Computed values

formula; symmetry; system; method; remark; result; experiment
(1 0 0) orthorhombic CaMnOS surface; #36; film thickness 5.6 Å; r2SCAN+rVV10; not the ground state; total magnetic moment per atom 1.25 μB per atom; -
La2FeAlO6; I4/m; Zn substituting for Fe, 1 in 4; DFT (PBEsol); not the ground state; "total magnetic moment per cell 14 Bohr magnetons; highest spin magnetic moment among all atomic sites 3.797 Bohr magnetons"; -
hexagonal AlC2Ta2Zr; #194; neutral V(Zr) center, 48-site supercell, all Δμ = 0 relative to the elemental phases; SevenNet-0 (machine-learned potential); -; defect formation energy 5.02 eV; -
monoclinic ordered TiSi0.5Ge1.5; #6; -; DFT (r2SCAN); doubtful: the average over energy may be far from the value at the Fermi level itself, and can even change the other way; mean density of states in a window of roughly ±0.4 eV centred on EF 0.326 states/eV per atom; -
trigonal CsFeH6MgRb; #156; -; hybrid DFT (HSE06); -; "theoretical density 3.199 g cm⁻³; mean nearest-neighbour distance 1.949 angstrom; unit-cell parameter a 6.173 angstrom; unit cell dimension c 4.791 angstrom; average distance between Rb and its 9 nearest neighbours 3.037 angstrom; average distance between Cs and its 9 nearest neighbours 3.107 angstrom"; -
tetragonal N5Ti4; #87; W(Ti) center, 1/16 substitution; DFT (r2SCAN); -; "unit-cell parameter a 6.657 angstrom; unit cell dimension c 4.141 angstrom; average nearest-neighbor distance at the 6-coordinate dopant site 2.082 angstrom; volume change per atom 0.181 %"; -
stishovite (SiO2); P42/mnm; (001) surface, 9.4 Å film; hybrid DFT (HSE06); -; calculated band gap 4.52 eV; bulk SiO2 (P42/mnm): optical gap = 8.75 eV (single crystal, 290 K, optical absorption threshold)
monoclinic Br6K2Ru; #12; -; BLYP; -; "mean density of states in a window of roughly ±0.2 eV centred on EF 0.659 states/eV per atom; spin polarization ratio near the Fermi energy -99.99 %; highest spin magnetic moment among all atomic sites 1.290 Bohr magnetons"; -
monoclinic Hf2N4Sc3; #12; -; DFT (r2SCAN); -; mean density of states in a window of roughly ±0.4 eV centred on EF 0.301 states/eV per atom; -
Hf2IrSi2; P4/mbm; (100) surface, 9.3 Å film; DFT (PBEsol); doubtful; mean density of states in a window of roughly ±0.2 eV centred on EF 0.363 states/eV per atom; -
GeS2; P42/nmc; Sn substituting for Ge, 1 in 8; rVV10; -; substitution energy E_sub 0.03 eV; -
Sc2HfN3; P-3m1; neutral Hf vacancy, 24-atom cell; DFT (PBEsol); -; mean density of states in a window of roughly ±0.4 eV centred on EF 0.115 states/eV per atom; -